First-principles data

tetragonal copper monotelluride [P42/mnm] | PET-OMat-S (machine-learned potential) | V/N 26 Å³/atom; vs experimental value: CuTe (Pmmn): volume = 21.37 Å³/atom (diffraction)
ScAgZrSe4 [Imma] | SCAN+rVV10 | electron band mass 0.25 m_0
orthorhombic SrLi2SiTe4 [I222] | HSE06 | calculated direct band gap 1.326 eV | directional harmonic mean hole mass ⟨1/mh*⟩⁻¹ 0.448 m_0
rhombohedral SrB2MnO6 [R-3], magnetic ordering: UUD | WC | highest spin magnetic moment among all atomic sites 2.424 Bohr magnetons | energy relative to the ferromagnetically initialized state 5.664 meV per Mn atom
C8H8N18O8 [P-1], +2% biaxial strain in the (001) plane, other dimensions held | HSE06+D3 | calculated direct band gap 3.032 eV | strain energy 0.499 meV per atom | mean in-plane stress (negative in compression) 0.824 GPa
layered perovskite strontium orthotitanate | PBEsol+U (remark: doubtful) | electron band mass 0.67 m_0
SOBr2 [P21/m] | MACE-MPA-0+D3(BJ) (machine-learned potential) | bulk modulus K 11 GPa
A15 V3Au, -2% [110] uniaxial strain | r2SCAN | N(E) within ~0.2 eV of EF 1.582 states/eV per atom | strain energy 3.351 meV per atom | σ_uniaxial (tensile > 0) -3.780 GPa
trigonal GeSn11 [P31m] | HSE06 | N(E) within ~0.4 eV of EF 0.033 states/eV per atom
tetragonal Rb3TcO4 (rubidium technetium oxide) [I-42m], -1% [100] uniaxial strain | RS-DDH | calculated VBM–CBM gap 3.4 eV
Hf2Ni2Au [P4/mbm], -1% biaxial strain in the (100) plane | PBEsol | V/N 15 Å³/atom
RaMgBiH [P3m1] | r2SCAN | directional harmonic mean hole mass ⟨1/mh*⟩⁻¹ 0.347 m_0 | G_Hill 22.63 GPa | VRH Young's modulus 55.15 GPa | elastic modulus C11 75.66 GPa | elastic modulus C12 23.96 GPa
tetragonal Zr2FeIr2CoGa2 [P-4m2] | PBEsol+DMFT | largest local d moment surviving at long times in the paramagnet 0.640 Bohr magnetons | maximum instantaneous local moment of a d shell 1.757 Bohr magnetons | quasiparticle mass renormalisation 1.923
C10H6Br2AgI4N2 [P-1], at 1 GPa | r2SCAN+D3(BJ) (remark: doubtful: the average over energy may be far from the value at the Fermi level itself, and can even change the other way) | N(E) within ~0.4 eV of EF 0.114 states/eV per atom
tetragonal LaMn2Si2C [P4/mmm], spins antiparallel between neighbouring (001) planes | TM (remark: doubtful: it includes the strain energy of another functional's geometry) | E − EFM (FM-initialized reference) -0.17 meV per Mn atom
monoclinic C2I6Se [P21/m], at p = 3 GPa | evGW0@r2SCAN (remark: doubtful) | calculated VBM–CBM gap 0.2 eV